Within r²SCAN, HfGeO4 (space group P-4m2) (remark: doubtful) is found to have a hole mass (harmonic mean over directions) of 1.636 m_e.
Cd2Ge2N3Br3 (space group R3) was studied in SevenNet-0 (machine-learned potential), where its lowest optical phonon at the zone centre (negative if imaginary) equals -25.19 cm⁻¹.
Within r²SCAN, TlTaS3 (space group Pnma) (+1.5% uniaxial strain along [100]) is found to have an energy relative to the unstrained cell of 0.286 meV/atom and a uniaxial stress, positive in tension of 0.293 GPa.
W3MoSe4Te4 (space group Pm) (-1.2% uniaxial strain along [100]) was studied in rev-vdW-DF2 (remark: doubtful), where its mean electron mass equals 0.47 m_e.
ZrTi3Si4 (space group Pmmm) was studied in PBEsol, where its lattice constant a equals 3.684 Å, its lattice constant b equals 4.259 Å, its lattice constant c equals 7.641 Å, its density equals 4.809 g/cm³, its mean distance to the nearest neighbour equals 2.631 Å and its shortest distance from Ti to its first shell of neighbours equals 2.598 Å.
Within r²SCAN, a nanosheet of Hf2SnS3Se3 (isotropic in-plane strain of -3%) is found to have a hole mass (harmonic mean over directions) of 0.235 m_e, an energy relative to the unstrained cell of 22.91 meV/atom and a mean in-plane stress, positive in tension of -3.179 N/m.
ZnSc2GeO6 (space group I4/m) was studied in MACE-MPA-0 (machine-learned potential), where its volume equals 10.7 Å³/atom.
NaCl-type LaO was studied in PET-MAD-S 1.6 (machine-learned potential), where its longitudinal speed of sound in a polycrystal equals 5.114 km/s, its transverse speed of sound in a polycrystal equals 2.887 km/s and its elastic Debye temperature equals 371.3 K. Experiment gives it a Debye temperature of 305 K (polycrystal, calorimetric, normal-state heat capacity).
Within HSE06, a nanosheet of PtS2 (keeping the PtSe2 lattice) is found to have an electron affinity of 4.72 eV.
h-BN (space group P6_3/mmc) (-1% [1-100] uniaxial strain) was studied in rev-vdW-DF2 (remark: doubtful), where its hole mass (harmonic mean over directions) equals 0.951 m_e.
Within PET-MAD-S 1.6 (machine-learned potential), Nb2Ti6Si7Ge (space group Pmmm) (+0.75% shear strain between [100] and [010]) is found to have an energy relative to the unstrained cell of 0.153 meV/atom and a shear stress of 0.400 GPa.
Li2Mn3GaO8 (space group R-3m) was studied in PBEsol, where its volume equals 9.6 Å³/atom.
Within PET-OMat-S (machine-learned potential), Zr3AlC2 MAX phase is found to have a volume of 16.0 Å³/atom.
Within PBEsol, V3Mn3Sn2 (space group P-6m2) (+1.6% biaxial strain in the (0001) plane) is found to have a strain normal to the (0001) plane of -1.823 %.
Within MACE-MPA-0 (machine-learned potential), RhPtPb4 (space group Cmme) (+1% [100] uniaxial strain) is found to have an energy relative to the unstrained cell of 0.588 meV/atom and a uniaxial stress, positive in tension of 0.788 GPa.
Within BLYP, SiGe (space group P-3m1) is found to have a lowest optical phonon at the zone centre (negative if imaginary) of 84.14 cm⁻¹.